formula; symmetry; system; expt.; method; computed lowest direct bandgap [eV]
ZrSnS4; Imma; (110) surface, 5.1 Å film; -; PBEsol; 1.224
Cs2PbCl2Br2; I4/mmm; (100) surface, 5.6 Å film; -; HISS; 4.733
WSTe; Pm; sheet, 1 layer; -; sX-LDA; 1.423
SrAgP; P63/mmc; (11-20) surface, 6.5 Å film; -; HSE06; 0.673
shcherbinaite (V₂O₅); -; (100) face, 8.8 Å thin film; bulk V2O5 (Pmmn): smallest direct gap = 2.3 eV (powder, diffuse reflectance); HSEsol; 3.067
HgZn3Te4; Cm; -; -; HSE06; 1.406
Rb₂NaRhBr₆; -; (101̄0) surface slab, film thickness ~13 Å, plane indexed on the ordered lattice, Tl replacing the outermost Rb atoms; -; sX-LDA; 2.776
(101)-oriented Cs₂GeCl₄Br₂ surface; I4/mmm, No. 139; 11.9 Å thin film; -; SCAN; 2.048